Simulation summary

compound	space group	system	measured	theory	volume [Å³ per atom]
ThCu2In	Fm-3m	-	-	r2SCAN	19.6
tetragonal Er2O2Te	I4/mmm	-	-	r2SCAN	18.5
orthorhombic Y4Sb3Se	Cmmm	-	-	r2SCAN	28.5
YTi2Fe9	R-3m	-	-	r2SCAN	13.9
rhombohedral ScAlB3	R-3m	-	-	r2SCAN	10.2
orthorhombic FeTi6N4	Cmcm	-	-	r2SCAN+rVV10	10.8
orthorhombic FeB	Cmcm	-	FeB (Pnma): volume 8.23 Å³/atom (300 K, diffraction)	r2SCAN	8.1
hexagonal Rb8SnO6	P63cm	-	-	r2SCAN	24.4
Nd3PS3	R3c	no spin	-	r2SCAN	23.0
monoclinic Cs2GeTe3	C2/m	-	-	r2SCAN+rVV10	44.0
LuGaO3	P63cm	-	-	r2SCANh	11.7
Sc2GeTe4	C2/m	-	-	r2SCAN	30.1
CsTe2O6	R-3m	-	volume 15.51 Å³/atom (110 K, diffraction)	r2SCAN	15.8
tetragonal Ga2GeTe	I-42d	-	-	HSE06+D3	25.6
tetragonal YBiTe	P4/nmm	-	-	r2SCAN+rVV10	29.5
Sr2Ir2CuSi3	Amm2	-	-	r2SCAN	19.6
rhombohedral CrF3	R-3c	-	-	r2SCAN	11.7
tetragonal Zr4CuGe	P4/mcc	-	-	r2SCAN	19.7
tetragonal CaMg3SiN4	I41/a	-	volume 12.18 Å³/atom (293 K, diffraction)	r2SCANh	12.0
orthorhombic RbSr2BiO5	Immm	-	-	r2SCAN+rVV10	17.0
thiogallate-type Hg2SnSe4	-	-	volume 27.55 Å³/atom (diffraction)	HSE06	29.2
triclinic Fe32O35	P1	-	-	r2SCAN+U	10.5
α-GeSe	Pnma	-	volume 22.91 Å³/atom (diffraction)	r2SCAN+D4	23.9
orthorhombic MgBe2Se3	Cmc21	-	-	HSEsol	19.4
HfCuGe2	P4/nmm	-	-	r2SCAN	16.1
tetragonal NaCuTe	P4/nmm	-	volume 22.73 Å³/atom (diffraction)	HSE06+D3	20.9
rhombohedral Bi6ZrO12	R-3	-	-	r2SCAN	15.3
tetragonal LaVO4	I41/amd	-	LaVO4 (P21/c): volume 13.91 Å³/atom (diffraction)	r2SCAN	15.2
orthorhombic YInSe3	Cmc21	-	-	HSE06+D3	26.6
pyrite-type ZnSe2	Pa-3	-	-	r2SCAN+rVV10	20.6
monoclinic V3CrC	C2/m	-	-	r2SCAN	11.6
orthorhombic HfMoGe	Pnma	-	-	vdW-DF-cx	16.8